We ran r2SCAN+rVV10 on ordered Rb0.5K0.5Te (space group Pbam) and found that its G-modulus is 11 GPa and its modulus of elasticity is 26 GPa. We ran r²SCAN on NbTiGdCaO7 (space group Imma) and found that its mass density is 5.49 g cm⁻³, its formation energy with respect to competing phases is 25 meV atom⁻¹ and its atomisation energy per atom is 6.78 eV atom⁻¹. We ran r2SCAN+U on MoO3 (space group Ima2) and found that its average volume per atom is 13.8 Å³ per atom. In experiments on MoO3 (Pnma), the volume is 12.69 Å³/atom (diffraction). We ran HSE on HgNbHSe2 (space group P-6m2) and found that its theoretical band gap is 0.90 eV.